Computed values

## CdTiN2 in I-42d
r²SCAN results
atomic volume: 14.0 Å³ per atom

## orthorhombic Au$_{3}$CoNi$_{3}$ in Imm2
PET-OMat-S (machine-learned potential) results
min. optical phonon freq. at Γ (imag. as negative): 54.05 cm⁻¹

## monoclinic C$_{10}$H$_{24}$N$_{2}$NiO$_{6}$ in C2, under an applied pressure of 4 GPa
rVV10 results
min. optical phonon freq. at Γ (imag. as negative): -40.77 cm⁻¹

## trigonal Mo$_{2}$SSe$_{7}$W$_{2}$ in P3m1, (0001)-plane biaxial strain: +1.5%
rev-vdW-DF2 results
hole effective mass (harmonic mean over directions): 1.038 m_e
strain energy per atom: 6.018 meV per atom
mean in-plane stress (negative in compression): 3.213 GPa

## Ni2Ge in P-62m, +2% biaxial strain in the (0001) plane
optB88-vdW results
computed band gap: 0.00 eV

## chalcopyrite AgAlS$_{2}$, under an applied pressure of 2 GPa
OFR2 results
computed band gap: 2.16 eV
observed: AgAlS2 (I-42d) at ambient pressure: band gap 3.13 eV (single crystal, room-temperature gap)

## monoclinic Pt$_{3}$S$_{8}$Sn in C2/m
HSE06 results
computed E$_{g}$ (direct): 1.852 eV

## Zr2V2S7Se in Cm
MACE-MPA-0 (machine-learned potential) results
remark: without LO-TO splitting
maximum zone-center phonon frequency (no LO-TO splitting): 347 cm⁻¹

## triclinic CaGeSe$_{4}$SnSr in P1
HISS results
remark: doubtful: the cells may differ in a second way, such as a distortion that only some of them made, so their differences needn't come from the stated change
computed band gap: 2.28 eV

## tetragonal Au$_{2}$TiZn in P4/mmm
PBEsol+SOC results
N(E) within ~0.2 eV of E$_{F}$: 0.690 states/eV per atom
largest local spin magnetic moment μ$_{spin}$: 0.634 Bohr magnetons
largest single-atom μ$_{orb}$ (magnitude): 0.017 Bohr magnetons

## rhombohedral Al$_{2}$As$_{5}$B$_{2}$Ga in R3m
PBEsol results
electron effective mass: 0.11 m_e

## trigonal Al$_{3}$As$_{2}$Ga$_{3}$N$_{4}$ in P3m1
r²SCAN results
ρ$_{calc}$: 4.851 g cm⁻³
average nearest-neighbor distance: 2.023 Å
a-axis length: 3.382 Å
unit cell dimension c: 17.14 Å
average distance from the As site to its 4 nearest neighbors: 2.342 Å

## Zr12In2BiAs in Fm-3, #202
PET-MAD-S 1.6 (machine-learned potential) results
atomic volume: 22.2 Å³ per atom

## C6H14Se5 in C2, at 3 GPa
HSE06+D3 results
atomic volume: 10.8 Å³ per atom

## monoclinic Ba$_{4}$LiPt in C2/m
r²SCAN results
ρ$_{calc}$: 4.001 g cm⁻³
average nearest-neighbor distance: 3.190 Å
a-axis length: 16.72 Å
lattice constant b: 4.628 Å
unit cell dimension c: 9.119 Å
cell angle beta (conventional cell): 117.9 deg

## tetragonal Ca$_{2}$O$_{4}$Zr in I4/mmm
PBEsol results
E$_{form}$: -3.15 eV atom⁻¹

## tetragonal Ba$_{2}$CuFeO$_{3}$S in P4/nmm, (100)-plane biaxial strain: -3.6%
MACE-MPA-0 (machine-learned potential) results
strain energy per atom: 19.00 meV per atom
mean in-plane stress (negative in compression): -5.264 GPa

## orthorhombic LaN$_{2}$OTa in Fmmm, (001)-plane biaxial strain: +0.75%
r²SCAN results
remark: doubtful
hole effective mass (harmonic mean over directions): 2.149 m_e

## orthorhombic As$_{3}$In$_{7}$P$_{3}$Sb in Imm2, +1.12% shear, axes [100] and [001]
HSE06 results
computed E$_{g}$ (direct): 0.512 eV

## Cs2PtC6N6 in P-31m
GW (G0W0@HSE06) results
computed band gap: 9.80 eV

## Sr2GeO4 in I4/mmm
r²SCAN results
ρ$_{calc}$: 5.674 g cm⁻³
average nearest-neighbor distance: 2.078 Å
a-axis length: 3.840 Å
unit cell dimension c: 12.38 Å
average distance from the Sr site to its 9 nearest neighbors: 2.651 Å

## tetragonal FeGa$_{2}$Hf$_{2}$ in P4/mbm
optB88-vdW results
computed band gap: 0.00 eV

## rhombohedral Nb$_{6}$V in R-3, (0001)-plane biaxial strain: +1.5%
r²SCAN results
a-axis length: 12.38 Å
unit cell dimension c: 2.764 Å
ρ$_{calc}$: 8.262 g cm⁻³
average nearest-neighbor distance: 2.764 Å
distance from niobium to the closest atom in its first coordination shell: 2.764 Å
maximum first-shell bond length around niobium: 3.331 Å

## IrRe3 in Pm-3m
r²SCAN results
isotropic aggregate V$_{P}$: 5.669 km s⁻¹
transverse sound velocity v$_{t}$ of the polycrystalline aggregate: 3.180 km s⁻¹
Debye temperature from elastic constants: 431.7 K